First-principles data

r2SCAN meta-GGA run on CaZn2 [Imma] finished: atomic volume = 20.6 Å³/atom
HSE06 hybrid DFT run on NSe2Br3 [P2_1/m] finished: theoretical minimum direct band gap = 2.13 eV
r2SCAN+U run on K2CoMnO4 [I-4] finished: atomic volume = 14.7 Å³/atom
DFT (PBE) run on chromium diiodide [Pmmn] finished: ρ_calc = 4.27 g/cm^3, energy above the lowest-energy combination of other phases = 92 meV/atom, atomisation energy per atom = 2.54 eV per atom; vs observed: CrI2 (phase not stated): density = 5.1 g/cm³ (298 K), cohesive energy = 2.65 eV per atom (heats of formation)
r2SCAN+rVV10 run on HgGeF6 [R-3] finished: formation enthalpy = -2.31 eV per atom
r2SCAN+rVV10 run on Cs7Sr17I39 [P1] (remark: the crystal is unstable) finished: iodine loss energy referenced to the elemental solid = 2.53 eV per I atom
r2SCAN meta-GGA run on TiFeSi [P-62m], no spin finished: atomic volume = 12.8 Å³/atom; vs observed: TiFeSi (Ima2): volume = 13.23 Å³/atom (diffraction)
r2SCAN meta-GGA run on KNa3SiO4 [P-1] finished: atomic volume = 13.2 Å³/atom
r2SCAN+rVV10 run on CsHoS2 [R-3m] (remark: 4f levels left out) finished: theoretical minimum direct band gap = 3.00 eV
r2SCAN+rVV10 run on FeBrF [Cmmm] finished: ρ_calc = 4.98 g/cm^3, energy above the lowest-energy combination of other phases = 83 meV/atom, atomisation energy per atom = 3.89 eV per atom
HSE06 hybrid DFT run on AgBiOI2 [P4/nmm] finished: theoretical minimum direct band gap = 1.86 eV
HSE06 hybrid DFT run on BaCd(SO4)2 [C2/c] finished: theoretical band gap = 6.36 eV
r2SCAN meta-GGA run on Na5AuO2Te [P4/mmm] finished: ρ_calc = 4.08 g/cm^3, energy above the lowest-energy combination of other phases = 24 meV/atom, atomisation energy per atom = 3.05 eV per atom
r2SCAN+rVV10 run on K2CuPdCl6 [P2_1] finished: atomic volume = 24.3 Å³/atom
r2SCAN+rVV10 fit to orders run on AgFeCrF7 [Cc], transition: Néel finished: paramagnetic Curie temperature θp by total-energy mapping of magnetic orders = -373 K
HSE06 hybrid DFT run on β-PbO [Pbcm] finished: theoretical minimum direct band gap = 3.10 eV; vs observed: PbO (P4/nmm): smallest direct gap = 2.84 eV (300 K, optical absorption)
r2SCAN meta-GGA run on Ti2InB [P6_3/mmc] finished: atomic volume = 16.2 Å³/atom
r2SCAN meta-GGA run on LiHfIrSn [F-43m] finished: atomic volume = 16.6 Å³/atom
r2SCAN meta-GGA run on eta-TiNi3 [P63/mmc] finished: ρ_calc = 8.17 g/cm^3, atomisation energy per atom = 5.13 eV per atom, density of states at the Fermi level = 0.17 per eV per atom
r2SCAN meta-GGA run on Li4AgO3 [P-4m2] finished: magnetization M = 0.00 μ_B/atom
r2SCAN+D4 run on La2Rh2CdH5 [P4/mbm] finished: atomic volume = 13.6 Å³/atom
r2SCAN meta-GGA run on magnesium sesquicarbide [Pnnm] finished: ρ_calc = 2.24 g/cm^3, energy above the lowest-energy combination of other phases = 59 meV/atom, atomisation energy per atom = 5.19 eV per atom; vs observed: density = 2.204 g/cm³ (X-ray)
r2SCAN+rVV10 run on antimony [P-3m1] finished: magnetization M = 0.00 μ_B/atom
HSE06 hybrid DFT run on Zn2SnSe4 [P-42m] finished: formation enthalpy = -0.65 eV per atom